Task: estimate the DFT (r2SCAN) result for GaN with an a-Si<sub>0.7</sub>Al<sub>0.3</sub>O<sub>1.85</sub> overlayer (remark: a learned potential made the glass).
Answer: insulator density 2.29 g/cm³ and insulator's optical permittivity 2.20

Task: estimate the r2SCAN+rVV10 with HSE06 band edges result for trigonal Li<sub>2</sub>CeP<sub>2</sub>(0001) deposited on rhombohedral Al<sub>2</sub>O<sub>3</sub>(0001).
Answer: valence offset (film less substrate) 2.79 eV and conduction offset (film less substrate) -3.97 eV

Task: estimate the r2SCAN+rVV10 result for Fd-3m LaMg2(111) on R-3c LaAlO3(0001) (remark: this method failed a lab check: work of separation).
Answer: work of separation 1.41 J/m²

Q: What does DFT (r2SCAN) give for gadolinium vanadium oxide (GdVO<sub>4</sub>) [No. 141]?
A: The volume is 13.8 Å³ per atom.
As measured, it has a volume of 13.63 Å³/atom (diffraction).

Task: estimate the r2SCAN+rVV10 with HSE06 band edges result for monoclinic NbAs<sub>2</sub>(001) deposited on orthorhombic Ag<sub>3</sub>PS<sub>4</sub>(010) (remark: this method failed a lab check: a barrier's change between two metals on one substrate).
Answer: electron barrier 0.916 eV and hole barrier 1.38 eV

Q: What does r2SCAN+rVV10 give for Y3HgTe2 [Immm]?
A: The calculated band gap is 0.00 eV.

Q: What does r2SCAN+rVV10 with HSE06 band edges give for trigonal CaZn<sub>2</sub>P<sub>2</sub>(0001) deposited on rhombohedral MoS<sub>2</sub>(0001)?
A: The valence offset (film less substrate) is 0.797 eV and the conduction offset (film less substrate) is 0.882 eV.

Q: What does r2SCAN+rVV10 with HSE06 band edges give for Cm AlGa3N4(010) [wurtzite (11-20)] on I-4 ZnGa2S4(100)?
A: The valence offset (film less substrate) is 1.79 eV and the conduction offset (film less substrate) is 1.95 eV.

Task: estimate the HSE06 with spin–orbit coupling result for the interface of Zn<sub>0.8125</sub>Mg<sub>0.1875</sub>O with Zn<sub>0.625</sub>Mg<sub>0.375</sub>O, pseudomorphic on ZnO(0001).
Answer: electron barrier from the first layer into the second 0.263 eV, calculated first layer's gap 2.86 eV and calculated second layer's gap 3.34 eV

Q: What does r2SCAN+rVV10 with HSE06 band edges give for orthorhombic LaGaO<sub>3</sub>(001) deposited on cubic Si(100), lattice match 4?
A: The valence offset (film less substrate) is -3.82 eV and the conduction offset (film less substrate) is 0.570 eV.

Q: What does r2SCAN+rVV10 give for Pm-3m LaSn3(100) on P4/mmm NbRu(101)?
A: The work of separation is 2.73 J/m², the shortest distance across is 2.84 Å and the contact potential is -0.985 eV.

Q: What does r2SCAN+rVV10 give for a monoclinic Bi<sub>2</sub>Se<sub>3</sub>O<sub>10</sub>(110)/rhombohedral YOF(01-12) stack?
A: The work of separation is 0.598 J/m², the shortest distance across is 2.17 Å and the interface dipole is 0.764 eV.

Q: What does r2SCAN+rVV10 with HSE06 band edges give for hexagonal Ti<sub>5</sub>Si<sub>3</sub>(0001) deposited on orthorhombic Cu<sub>3</sub>PSe<sub>4</sub>(010) (remark: this method failed a lab check: a barrier's change between two metals on one substrate)?
A: The electron barrier is 0.694 eV and the hole barrier is 0.378 eV.

Q: What does r2SCAN+rVV10 give for a cubic In<sub>2</sub>O<sub>3</sub>(100)/tetragonal AgYTe<sub>2</sub>(001) stack?
A: The work of separation is 1.62 J/m², the shortest distance across is 2.05 Å and the interface dipole is 0.152 eV.

Task: estimate the r2SCAN+rVV10 result for P42/mnm MgF2(100) on Pm-3m CsHgF3(100).
Answer: work of separation 0.689 J/m², shortest distance across 2.03 Å and interface dipole 1.98 eV

Q: What does r2SCAN+rVV10 give for barium strontium titanium oxide (BaSr<sub>7</sub>Ti<sub>8</sub>O<sub>24</sub>) [No. 221] (partner: Pd(001))?
A: The work of adhesion to Pd(001) by r2SCAN+rVV10 is 1.91 J/m² and the wetting ratio with Pd(001) by r2SCAN+rVV10 is 0.46.